DFT results

Within Stillinger-Weber (force field), 4H-ZnSe (+3.6% (0001) biaxial strain) is found to have a strain-induced change in total energy of 22.34 meV atom⁻¹ and an average in-plane stress (tensile positive) of 4.454 GPa.
Within DFT (PBE), Al2AsSb in P-4m2, #115 ((001) biaxial strain, ε∥ = +2%, ε⊥ = 0) is found to have a strain-induced change in total energy of 8.148 meV atom⁻¹ and an average in-plane stress (tensile positive) of 2.374 GPa.
Within PBEsol+U, Be5ZnO6 in Cm, #8 is found to have a computed band gap Eg of 5.04 eV.
Within DFT (PBEsol), In2MnSnTe4 in I-42m, #121 (+0.8% (001) biaxial strain) is found to have a cell length a of 8.340 Å, a unit cell dimension c of 6.763 Å, a calculated density of 6.450 g cm⁻³, a mean nearest-neighbour (NN) spacing of 2.889 Å, a shortest Mn–neighbor distance in the first coordination shell of 2.707 Å and a maximum distance from Mn to its first-shell neighbors of 2.707 Å.
Within DFT (LDA), wurtzite MgO is found to have a θD from elastic constants of 596.0 K. In experiments on MgO (Fm-3m), the Debye temperature is 946 K (calorimetric, low-temperature limit).
PtNiCu2Al4 in Pmm2, #25 was studied in BLYP, where its density of states N(E) averaged over approximately EF ± 0.2 eV equals 0.245 states/eV per atom.
InAlPSb in P3m1, #156 was studied in DFT (PBEsol), where its stiffness matrix element C44 equals 22.67 GPa, its polycrystalline Poisson's ratio ν (Hill average) equals 0.289, its Vickers hardness (empirical model) equals 4.359 GPa, its polycrystalline longitudinal sound velocity equals 4.654 km s⁻¹, its transverse sound velocity vt of the polycrystalline aggregate equals 2.535 km s⁻¹ and its θD from elastic constants equals 279.9 K.
rock-salt NbC in Fm-3m (+1.6% biaxial strain in the (001) plane) was studied in DFT (PBE) (remark: without LO-TO splitting), where its maximum zone-center phonon frequency (no LO-TO splitting) equals 533 cm⁻¹. In experiments on unstrained NbC (Fm-3m), the zone-centre TO phonon is 567 cm⁻¹ (zone-centre optical mode, TO and LO not distinguished).
Within PET-OMat-S+D3(BJ) (machine-learned potential), Hf2SnSiO8 in P-1, #2 ((010) biaxial strain, ε∥ = +1%, ε⊥ = 0) is found to have a strain-induced change in total energy of 3.378 meV atom⁻¹ and an average in-plane stress (tensile positive) of 4.671 GPa.
Within DFT (LDA), a two-dimensional structure of InSe is found to have an average in-plane Young's modulus of the sheet of 25.12 N/m.
HfTi3O8 in C2/m was studied in GW (G0W0 from PBE), where its computed minimum direct band gap equals 3.341 eV.
Within DFT (LDA), Ag2GaAlTe4 in I-4 is found to have a volume of 28.8 Å³ per atom.
LuNbO4 in P-4m2, #115 (keeping the ScNbO4 lattice) was studied in DFT (PBEsol), where its mean nearest-neighbour (NN) spacing equals 2.050 Å and its mean distance between the lutetium site and the 4 closest atoms equals 2.104 Å.
AlGaN2 in P3m1 (-0.5% uniaxial strain along [1-100]) was studied in DFT (PBE), where its avg. transverse strain εT equals 0.118 %.
high quartz (SiO2) (-0.75% strain applied along the [1-100] axis) was studied in non-SCC DFTB (tight binding), where its volume equals 13.0 Å³ per atom. Measurements on unstrained SiO2 (P6222) find a volume of 13.23 Å³/atom (diffraction).
Within PBE+D3(BJ), MgSn2Zn3O6 in Pmm2 (at 6 GPa) is found to have a volume of 11.8 Å³ per atom.
Within PET-OMat-S (machine-learned potential), GeSi3 in R3m, #160 (+2.4% strain applied along the [0001] axis) is found to have a strain-induced change in total energy of 5.925 meV atom⁻¹ and a uniaxial stress σ (positive in tension) of 3.731 GPa.
YBiTe3 in R3m (-0.8% biaxial strain in the (0001) plane) was studied in MACE-MPA-0+D3(BJ) (machine-learned potential), where its strain-induced change in total energy equals 0.837 meV atom⁻¹ and its average in-plane stress (tensile positive) equals -0.510 GPa.
Within DFT (PBE), TaIr3O8 in Cmmm is found to have a ΔHf of -1.31 eV atom⁻¹.
Within revPBE, Zn2Sc2O5 in P6_3/mmc, #194 (remark: doubtful: it includes the strain energy of another functional's geometry) is found to have a ΔHf of -2.49 eV atom⁻¹.
MnCoGe in P6_3/mmc, #194 (+1% (0001) biaxial strain) was studied in DFT (PBEsol), where its cell length a equals 4.063 Å, its unit cell dimension c equals 4.998 Å, its calculated density equals 8.668 g cm⁻³, its mean nearest-neighbour (NN) spacing equals 2.397 Å, its shortest Co–neighbor distance in the first coordination shell equals 2.346 Å and its maximum distance from Co to its first-shell neighbors equals 2.658 Å. As measured, unstrained MnCoGe (P63/mmc) has a = 4.067, c = 5.284 Å (neutron diffraction).
Within MACE-MPA-0 (machine-learned potential), GaAlS3 in Cm, #8 is found to have an arithmetic mean of the Voigt and Reuss shear moduli of 30.54 GPa, a Hill Young's modulus EH of 80.08 GPa, a polycrystalline Poisson's ratio ν (Hill average) of 0.311, a polycrystalline longitudinal sound velocity of 5.844 km s⁻¹, a transverse sound velocity vt of the polycrystalline aggregate of 3.061 km s⁻¹ and a θD from elastic constants of 377.7 K.
Co2SiO4 in Fd-3m, #227 (-2% strain applied along the [001] axis) was studied in DFT (PBE), where its net magnetic moment μ equals 0.86 μ_B/atom.
Within DFT (PBE), Nb5Ga13 in Cmmm, #65 (-1% strain applied along the [001] axis) is found to have a maximum distance from Ga to its first-shell neighbors of 3.210 Å and an avg. transverse strain εT of 0.345 %.
MnCoPd3Pt3 in Pmm2, #25 (under +4.5% shear between [010] and [100]) was studied in DFT (PBE), where its density of states N(E) averaged over approximately EF ± 0.2 eV equals 1.121 states/eV per atom, its degree of spin polarisation around EF equals -32.39 %, its maximum spin magnetic moment on a single atom equals 3.859 μ_B, its strain-induced change in total energy equals 10.11 meV atom⁻¹ and its shear component of the stress tensor equals 4.863 GPa.
Within DFT (r2SCAN), NaGdO2 in I4_1/amd, #141 (+2% (001) biaxial strain) is found to have a net magnetic moment μ of 1.75 μ_B/atom.
tetradymite-type Sb2SeTe2 (+1.5% (0001) biaxial strain) was studied in PBE+D3(BJ), where its strain-induced change in total energy equals 3.098 meV atom⁻¹ and its average in-plane stress (tensile positive) equals 1.115 GPa.
CoMn2SnO6 in R3 was studied in DFT (PBE), where its net magnetic moment μ equals 0.90 μ_B/atom.
MoWO5 in Amm2 was studied in DFT (PBEsol), where its volume equals 13.0 Å³ per atom.
CaCo2ZrO6 in P4/mmm, #123 was studied in DFT (PBEsol), where its computed band gap Eg equals 0.00 eV.
Within DFT (PBEsol), cubic AlP (-1.6% strain applied along the [110] axis) is found to have a strain-induced change in total energy of 2.073 meV atom⁻¹ and a uniaxial stress σ (positive in tension) of -2.030 GPa.
IrCu2 in I4/mmm, #139 ((110) biaxial strain, ε∥ = -1.5%, ε⊥ = 0) was studied in DFT (PBEsol) (remark: doubtful), where its average in-plane stress (tensile positive) equals -8.008 GPa.